Simulation summary

At the DFT-r2SCAN level, Hg4CdZn2STe6 in Cm shows a volume of 31.8 Å³ per atom.
At the DFT-r2SCAN level, Gd2Rh3Al in R-3m shows a volume of 18.0 Å³ per atom.
At the DFT-r2SCAN level, Zr3CuAs in Cmcm (remark: doubtful: it relaxed to a cell whose proportions differ from the given one's by over 8%) shows a volume of 20.6 Å³ per atom.
At the PET-OMat-S (machine-learned potential) level, Au3Ge in P63/mmc shows a volume of 18.2 Å³ per atom.
According to HSEsol, NbP2 in P6/mmm has a volume of 14.1 Å³ per atom.
Measurements on unstrained CuInS2 (I-42d) find a volume of 21.20 Å³/atom (diffraction). At the DFT-HSE06 level, CuAu-ordered CuInS2 in P-4m2 (-1.6% biaxial strain in the (001) plane) shows a volume of 21.2 Å³ per atom.
According to EAM (force field), Ti2MoWAg6Al6 in Fmmm (-2.4% uniaxial strain along [010]) has a volume of 17.2 Å³ per atom.
According to DFT-PBEsol, Zn5Se4Te in P3m1 has a volume of 23.5 Å³ per atom.
Experiment gives C12H8Br2CuN4 (P-1) a volume of 12.29 Å³/atom (298 K, diffraction). At the rVV10 level, C12H8Br2CuN4 in P-1 shows a volume of 11.9 Å³ per atom.
At the DFT-HSE06 level, manganese boride (Mn5B6) in Cmmm (ferromagnetic) (remark: doubtful) shows a volume of 8.7 Å³ per atom.
According to DFT-PBEsol, Al10Ga2AsP7Sb4 in Cm has a volume of 23.3 Å³ per atom.
According to LAK, MgSiCo2 in Fm-3m has a volume of 11.4 Å³ per atom.
At the DFT-r2SCAN level, titanium vanadium carbide (Ti2V2C3) in C2/m (-0.75% biaxial strain parallel to (001)) shows a volume of 10.7 Å³ per atom.
At the HSE06+D3(BJ) level, C13H17I2N5O2Pt in P-1 shows a volume of 12.1 Å³ per atom.
According to DFT-PBEsol, the Ta-Nb-Mn compound TaNbMn in Imma (non-spin-polarized) has a volume of 15.4 Å³ per atom.
At the EAM (force field) level, Fe2Co7Ni3 in Cm shows a volume of 11.1 Å³ per atom.
At the HSEsol level, the Ni-Cu-Ag-In compound Ni6CuAgIn4 in I4/mmm shows a volume of 13.8 Å³ per atom.
According to DFT-r2SCAN, Bi5As4S in Immm has a volume of 26.7 Å³ per atom.
Measurements on CrSi2 (P6222) find a volume of 12.02 Å³/atom (diffraction). At the SCAN+rVV10 level, hexagonal CrSi2 shows a volume of 11.5 Å³ per atom.
According to MACE-MPA-0 (machine-learned potential), MgTiCdGa in Pmmm has a volume of 18.0 Å³ per atom.
According to DFT-r2SCAN, LaRuVSi2 in I-4m2 has a volume of 18.1 Å³ per atom.
Measurements on SnCo2Sc (Fm-3m) find a volume of 14.81 Å³/atom (diffraction). At the DFT-r2SCAN level, Heusler SnCo2Sc shows a volume of 14.7 Å³ per atom.
At the DFT-PBEsol level, iridium platinum palladium silicide (IrPt2PdSi4) in Pm shows a volume of 14.6 Å³ per atom.
Measurements on SnS (Fm-3m) at ambient pressure find a volume of 24.39 Å³/atom (diffraction). According to revTPSS, rock-salt SnS (at 1.5 GPa) has a volume of 23.7 Å³ per atom.